First-principles data

* Cs<sub>4</sub>Ca<sub>4</sub>AsPSb<sub>2</sub> in No. 107: r²SCAN-L atomic volume 39 A^3/atom
* Ta4NiPt in I422: DFT (PBEsol) atomic volume 16 A^3/atom
* CaTi<sub>2</sub>O<sub>4</sub> in No. 63: SevenNet-l3i5 (machine-learned potential) atomic volume 11 A^3/atom [expt.: volume 10.87 Å³/atom (diffraction)]
* Co<sub>14</sub>AgRh in No. 8: DFT (PBEsol) atomic volume 11 A^3/atom
* CaNi<sub>4</sub>Sb<sub>2</sub> in No. 140: DFT (PBEsol) atomic volume 16 A^3/atom
* Hf<sub>2</sub>Ti<sub>2</sub>NiPd in No. 31: DFT (PBEsol) atomic volume 17 A^3/atom
* Zr<sub>6</sub>MoAg in No. 12: DFT (PBEsol) (remark: doubtful: it relaxed to a cell whose proportions differ from the given one's by over 8%) atomic volume 20 A^3/atom
* In8GaBi2 in Immm: r²SCAN+SOC atomic volume 28 A^3/atom
* ordered Mg<sub>0.2</sub>Zn<sub>0.8</sub>Zr in No. 123: PET-OMAD-S (machine-learned potential) atomic volume 19 A^3/atom
* Sr<sub>3</sub>TaNbO<sub>8</sub> in No. 160: DFT (PBEsol) atomic volume 16 A^3/atom
* Hf2Pt3Pd in P4mm: DFT (r2SCAN) atomic volume 17 A^3/atom
* In<sub>3</sub>BiSb<sub>2</sub>S<sub>6</sub> in No. 8: r²SCAN+rVV10 atomic volume 26 A^3/atom
* Ni2CuTeS5 in Cm: HSE06+D3(BJ) atomic volume 16 A^3/atom
* Ba<sub>2</sub>Pb<sub>2</sub>Ta<sub>3</sub>NbO<sub>12</sub> in No. 107: DFT (r2SCAN) atomic volume 14 A^3/atom
* CoCuInSb in No. 31: DFT (PBEsol) atomic volume 16 A^3/atom
* CuAu3In8 in P422: hybrid DFT (HSE06) atomic volume 22 A^3/atom
* Sc<sub>2</sub>HfGe<sub>2</sub> in No. 127: PET-OMAD-S (machine-learned potential) atomic volume 19 A^3/atom
* FeRu<sub>2</sub>B<sub>3</sub> in No. 155: DFT (PBEsol) atomic volume 9 A^3/atom
* Cu<sub>2</sub>Ag<sub>3</sub> in No. 12: MACE-MPA-0 (machine-learned potential) atomic volume 16 A^3/atom
* Mg<sub>6</sub>NiO<sub>8</sub> in No. 225: PBEsol+U atomic volume 10 A^3/atom
* Pd4Au3In2 in C2/m: OFR2 atomic volume 17 A^3/atom
* BaLaAgS<sub>3</sub> in No. 11: MACE-MPA-0 (machine-learned potential) atomic volume 26 A^3/atom
* FrAuSe in No. 63: DFT (PBEsol) atomic volume 37 A^3/atom
* GaGeTe (gallium germanium telluride) in No. 12: rev-vdW-DF2 atomic volume 28 A^3/atom